Computed values

With DFT-HSE06, we obtain for a (101) slab of Al$_{4}$Zn$_{4}$Mg$_{5}$ in I4/m (7.6 Å film) (remark: doubtful: it includes the strain energy of another functional's geometry) a specific surface energy of 0.81 J m⁻².
Calculations on a (100) slab of InYSe$_{3}$ in P2$_{1}$/m (20.9 Å film) with DFT-HSE06 yield a conduction band minimum below the vacuum level of 3.69 eV.
Calculations on the neutral yttrium vacancy in InZrY$_{2}$O in P4/mmm (30-atom cell) with DFT-PBEsol yield a mean density of states in a window of roughly ±0.4 eV centred on E$_{F}$ of 0.649 states/eV per atom.
Calculations on a (110) slab of SrBa$_{2}$SeO$_{6}$ in Fm-3m (8.8 Å film) with r²SCAN+SOC yield an ionization potential (IP) of 4.91 eV.
Calculations on a two-dimensional crystal of InSe$_{2}$ in C2/m (3 layers) with HSE06+D3 yield a conduction band minimum below the vacuum level of 4.95 eV.
Calculations on C substituting for P in BeGePAs in I212121 (1 in 16) with DFT-r2SCAN yield an a of 5.248 angstrom, a unit-cell edge length b of 5.276 angstrom, a lattice parameter c of 10.57 angstrom, an average distance from the dopant site to its 4 nearest neighbors of 1.913 angstrom and a per-atom volume change ΔV/V$_{0}$ of -1.631 %.
With DFT-r2SCAN, we obtain for a (010)-oriented slab of Pd$_{2}$YbSi (about 10 Å thick, with Ag for the outermost Pd) (remark: doubtful: the average over energy may be far from the value at the Fermi level itself, and can even change the other way) a mean density of states in a window of roughly ±0.2 eV centred on E$_{F}$ of 3.094 states/eV per atom.
Calculations on chlorine substituting for selenium in Zr$_{2}$Se in P6$_{3}$/mmc (1 in 8) with DFT-PBEsol yield a substitutional energy of 0.78 eV.
With DFT-PBEsol, we obtain for LiBiF4 in I41/a a mean atomic volume of 13.0 Å^3/atom. As measured, it has a volume of 13.25 Å³/atom (diffraction).
Calculations on the neutral lanthanum vacancy (site 1 of 2) in Pd$_{2}$La$_{2}$PAsO$_{2}$ in P4mm (32-atom cell, from the pure elements) with DFT-r2SCAN yield a defect formation enthalpy ΔH$_{f}$ of 7.26 eV.
With PET-OMat-S (machine-learned potential), we obtain for aluminum substituting for manganese in MnCsAs in P4/nmm (1 in 8) (remark: doubtful: the cell's symmetry or starting geometry may have kept it from a lower structure) a substitutional energy of -0.58 eV.
With DFT-r2SCAN, we obtain for a (010)-oriented slab of ZnCdMgTe$_{3}$ (about 9 Å thick (on the ordered crystal's own axes)) an ionization potential (IP) of 5.71 eV.
With MACE-MPA-0+D3(BJ) (machine-learned potential), we obtain for Al4Te4BrClI2 in P1 a mean atomic volume of 33.9 Å^3/atom.
With PBEsol+DMFT, we obtain for ruthenium substituting for magnesium in MgC$_{2}$ in P4$_{2}$/mnm (25% Ru) a largest paramagnetic-state d-shell local moment at long times of 0.550 Bohr magnetons and a max. d-shell μ$_{inst}$ of 1.511 Bohr magnetons.
Calculations on a neutral Te interstitial in Cd4SSe2Te in Amm2 (32-atom cell, from the pure elements) with DFT (LDA) (remark: doubtful: it includes the strain energy of another functional's geometry) yield a defect formation enthalpy ΔH$_{f}$ of 1.20 eV.
With DFT-PBEsol, we obtain for Sn substituting for Zn (site 1 of 2) in 4H-ZnS in P63mc (25% Sn) a theoretical largest gap near E$_{F}$ of 0.375 eV and a theoretical occupied-unoccupied gap of 0.375 eV. As measured, undoped ZnS (4H, P63mc) has a band gap of 3.85 eV.
Calculations on a (100) slab of Al$_{3}$GaLa in I4mm (4.3 Å film) with DFT-HSE06 (remark: doubtful) yield a mean density of states in a window of roughly ±0.2 eV centred on E$_{F}$ of 0.526 states/eV per atom.
Calculations on a (001) slab of orthorhombic NbCaO$_{3}$ (5.5 Å film) with DFT-PBEsol yield a work function Φ of 2.59 eV.
Calculations on HfSrPbS$_{4}$ in Cmmm with DFT-HSE06 yield a mean atomic volume of 25.7 Å^3/atom.
With MS1, we obtain for a (110) slab of GaCuZrSe$_{3}$ in Cmcm (10.8 Å film) an ionization potential (IP) of 5.04 eV.
With DFT-HSE06, we obtain for a (100)-oriented slab of MgRb$_{2}$HF$_{3}$ (about 10 Å thick ({100} on the underlying tetragonal axes)) a conduction band minimum below the vacuum level of 0.65 eV.
With PET-OMAD-S+D3(BJ) (machine-learned potential), we obtain for SrZrPdTe3 in P21/m a mean atomic volume of 25.4 Å^3/atom.
Calculations on ordered VSnS$_{2.5}$Se$_{1.5}$ in Pm with rVV10 yield a mean density of states in a window of roughly ±0.4 eV centred on E$_{F}$ of 0.543 states/eV per atom, a spin polarization P close to the Fermi level of 43.93 % and a largest on-site spin moment of 0.878 Bohr magnetons.
Calculations on Ga substituting for Au in Sr2CoAuN in P4/mmm (1 in 6) with DFT-HSE06 (remark: doubtful: it includes the strain energy of another functional's geometry) yield a substitutional energy of 1.11 eV.
With DFT-r2SCAN, we obtain for GaAg$_{2}$Ca in Pnma an a of 7.804 angstrom, a unit-cell edge length b of 7.385 angstrom, a lattice parameter c of 5.763 angstrom, a volumetric mass density of 6.511 g/cm^3, a mean nearest-neighbour distance of 2.751 angstrom and a shortest interatomic contact of 2.632 angstrom.
With DFT-PBEsol, we obtain for neutral interstitial strontium in SrBa$_{2}$Br$_{6}$ in P31m (27-atom cell, from the pure elements) (remark: doubtful) a defect formation enthalpy ΔH$_{f}$ of 2.23 eV.
With DFT-PBEsol, we obtain for tin substituting for antimony (site 3 of 4) in Ga$_{4}$HgSb$_{4}$Te in R3m (1 in 16) a substitutional energy of 0.57 eV.
With vdW-DF-C09, we obtain for iron substituting for palladium in AgPd$_{6}$Pt in Fm-3m (1 in 24) (remark: doubtful) a mean density of states in a window of roughly ±0.4 eV centred on E$_{F}$ of 1.254 states/eV per atom and a total spin moment m$_{s}$ of the cell of 6.044 Bohr magnetons.
With r²SCAN+rVV10, we obtain for chromium substituting for vanadium in V$_{2}$CaO$_{5}$ in Pmmn (1 in 8) (remark: not the ground state) a total spin moment m$_{s}$ of the cell of 9 Bohr magnetons and a largest on-site spin moment of 1.683 Bohr magnetons.
With WC, we obtain for vanadium substituting for molybdenum (6-fold site) in ordered W$_{0.5}$Mo$_{4.5}$Ge$_{3}$ in C2 (1 in 18) (remark: doubtful: it includes the strain energy of another functional's geometry) a substitutional energy of -0.81 eV.
With r²SCAN+SOC, we obtain for a (11-20) slab of ULi$_{2}$N$_{2}$ in P-3m1 (5.2 Å film) (remark: doubtful: it includes the strain energy of another functional's geometry) a specific surface energy of 1.30 J m⁻².
Calculations on scandium substituting for iron (next to 4 Fe and 4 Ge) in inverse Heusler CoFe$_{2}$Ge (1 in 16) with SOGGA yield a mean density of states in a window of roughly ±0.4 eV centred on E$_{F}$ of 0.676 states/eV per atom, a spin polarization P close to the Fermi level of -22.56 %, a total spin moment m$_{s}$ of the cell of 40.78 Bohr magnetons and a largest on-site spin moment of 2.686 Bohr magnetons.